Sr2OCl2 (Cmmm)
functional: SCAN
remark: doubtful: it includes the strain energy of another functional's geometry
heat of formation: -2.77 eV/atom

ordered Ba0.5Sr0.5ZrO3 (I-42m)
functional: LDA
remark: doubtful: it includes the strain energy of another functional's geometry
heat of formation: -3.70 eV/atom

BiNbSe2Te2 (P-6m2)
functional: PBEsol
remark: doubtful: it includes the strain energy of another functional's geometry
heat of formation: -0.33 eV/atom

ordered BaZr0.5Ti0.5O3 (Pmm2)
functional: PBE
heat of formation: -3.18 eV/atom

InGa2AlO6 (Cm)
functional: optB88-vdW
remark: doubtful: it includes the strain energy of another functional's geometry
heat of formation: -2.14 eV/atom

Ta2Fe2O6F (Imma)
functional: PBE+U
heat of formation: -2.55 eV/atom

LiAgCl2 (Pmn21)
functional: SevenNet-0 (machine-learned potential)
heat of formation: -1.20 eV/atom

Y3GeN3O2 (Fmm2)
functional: r2SCAN
heat of formation: -2.13 eV/atom

CdIn2SnO6 (P-6m2)
functional: PBEsol
heat of formation: -1.37 eV/atom

InGaO3 (R32)
functional: PBEsol
heat of formation: -1.76 eV/atom

MgAl2N2 (R-3m)
functional: PBE+D3
heat of formation: -1.00 eV/atom

HfTaSi4 (F222)
functional: PBEsol
heat of formation: -0.59 eV/atom

Sr3Sb4 (Fdd2)
functional: r2SCAN+rVV10
remark: doubtful: it includes the strain energy of another functional's geometry
heat of formation: -1.01 eV/atom

ordered Ga0.5In0.5N (P4/mmm)
functional: PET-OMat-S (machine-learned potential)
heat of formation: 0.21 eV/atom

Sn3Nb3C4Ge2 (P3m1)
functional: r2SCAN
remark: doubtful: it includes the strain energy of another functional's geometry
heat of formation: 0.48 eV/atom

MgCo2O4 (Pmmn)
functional: WC
remark: doubtful: it includes the strain energy of another functional's geometry
heat of formation: -1.66 eV/atom

PdAgCuBi (P3m1)
functional: PET-OMAD-S (machine-learned potential)
heat of formation: 0.21 eV/atom

NaScNb2O6 (P4/mmm)
functional: PW91
heat of formation: -2.63 eV/atom

Hf6Mn16Ge7 (Fm-3m)
functional: PBE
heat of formation: -0.28 eV/atom

L12 Pt3Fe (Pm-3m)
functional: r2SCAN
heat of formation: -0.29 eV/atom
expt.: formation enthalpy -0.214 eV per atom (give or take 0.024)

ordered K0.5Na2Li0.5Sb (R-3m)
functional: PBEsol
heat of formation: -0.41 eV/atom

RhCu (P-6m2)
functional: PET-OMat-S (machine-learned potential)
heat of formation: 0.09 eV/atom

PtNi5Al2 (R-3m)
functional: LDA
remark: doubtful: it includes the strain energy of another functional's geometry
heat of formation: -0.39 eV/atom

TeO2 (P42/mnm)
functional: PBEsol
heat of formation: -0.92 eV/atom
expt.: TeO2 (P41212): formation enthalpy -77.75 kcal/mol (298 K)